With DFT-PBEsol, we obtain for La₂Y₄Li₅Cd in I4/mmm a mean atomic volume of 26 Å3/atom. With rVV10, we obtain for Ne (neon) in Fm3̄m (remark: doubtful: two programs disagree under rVV10) a mean atomic volume of 19 Å3/atom. Calculations on Cu₅Pd in P4/mmm with DFT-r2SCAN yield a mean atomic volume of 12 Å3/atom. With DFT-r2SCAN, we obtain for NbVB₂ in P2₁/m (P21/m order with 60% unlike pairs) a mean atomic volume of 10 Å3/atom. Calculations on CaAu₅Pb₂ in Immm with DFT-r2SCAN yield a mean atomic volume of 23 Å3/atom. With PET-MAD-S 1.6 (machine-learned potential), we obtain for Hf₅TaAg₂ in P4̄m2 (+2.4% uniaxial strain along [001]) a mean atomic volume of 20 Å3/atom. Experiment gives BiTe (P-3m1) a volume of 33.94 Å³/atom (diffraction). Calculations on BiTe in P63/mmc with DFT-PBEsol yield a mean atomic volume of 40 Å3/atom. With MACE-MPA-0 (machine-learned potential), we obtain for MgCdZn2O4 in I-42m a mean atomic volume of 13 Å3/atom. Calculations on Te3Se4 in C2/m with vdW-DF3-opt2 yield a mean atomic volume of 30 Å3/atom. With r2SCAN+D3(BJ), we obtain for CdAl₂O₄ (cadmium aluminum oxide) in R3m a mean atomic volume of 10 Å3/atom. With DFT-r2SCAN, we obtain for Na₂MnSnO₄ in P2/m (spins alternating (010) planes) a mean atomic volume of 12 Å3/atom. Calculations on Pb₃MgS₄ in Pmn2₁ with DFT-PBEsol yield a mean atomic volume of 24 Å3/atom. With r2SCAN+SOC, we obtain for UNi4Zn in F-43m (+1.6% biaxial strain in the (001) plane) a mean atomic volume of 13 Å3/atom. Calculations on La₂FeCdO₆ in R3̄ with DFT-PBEsol (remark: doubtful) yield a mean atomic volume of 13 Å3/atom. With SevenNet-0 (machine-learned potential), we obtain for ReIr₃ in P6₃/mmc a mean atomic volume of 15 Å3/atom. With MACE-MPA-0 (machine-learned potential), we obtain for MgLaPtIn3 in Pmma a mean atomic volume of 24 Å3/atom. With DFT-PBEsol, we obtain for BaCd₂P₂ in P3̄m1 (+1.5% biaxial strain in the (11-20) plane) a mean atomic volume of 25 Å3/atom. With MACE-MPA-0 (machine-learned potential), we obtain for SnMn₄Se₂Te₃ in I4̄m2 a mean atomic volume of 32 Å3/atom. With DFT-PBEsol, we obtain for Sr₃RuO₆ in R3̄ a mean atomic volume of 16 Å3/atom. With TM, we obtain for Cd₃HgS₄ in R3m (+3% biaxial strain in the (11-20) plane) a mean atomic volume of 26 Å3/atom. With SevenNet-0 (machine-learned potential), we obtain for Cs₂FeH₄ in I4/mmm a mean atomic volume of 25 Å3/atom. With PET-OMat-S (machine-learned potential), we obtain for Hf₂CN in P4/mmm a mean atomic volume of 12 Å3/atom. With DFT-r2SCAN, we obtain for La₃TiAl₂O₉ in P3̄m1 a mean atomic volume of 11 Å3/atom. With DFT-PBEsol, we obtain for CoNiCu₃ in Imm2 (at 5 GPa) a mean atomic volume of 11 Å3/atom. Calculations on PbBi₂Te₂Se₂ in P2/m (-1.5% uniaxial strain along [100]) with rev-vdW-DF2 yield a mean atomic volume of 32 Å3/atom. With DFT-PBEsol, we obtain for Zr₂InTe₄ in P2/m a mean atomic volume of 32 Å3/atom. With PET-OMat-S (machine-learned potential), we obtain for MgBeZn₄S₆ in Cm a mean atomic volume of 20 Å3/atom. With r2SCAN+rVV10, we obtain for MnRh₂Al₄ in P4/mmm a mean atomic volume of 15 Å3/atom. Calculations on InScN₂ in P3̄m1 (P-3m1 order with 50% unlike pairs) with DFT-HSE06 yield a mean atomic volume of 14 Å3/atom. Calculations on LaAg₃O₄ in Pm3̄n with DFT-HSE06 yield a mean atomic volume of 14 Å3/atom. Calculations on UCoP₂ in P4/nmm (+2% uniaxial strain along [001]) with DFT-HSE06 (remark: doubtful) yield a mean atomic volume of 16 Å3/atom. Calculations on Sn₃Br₄I₂ in P3̄m1 with rev-vdW-DF2 yield a mean atomic volume of 36 Å3/atom.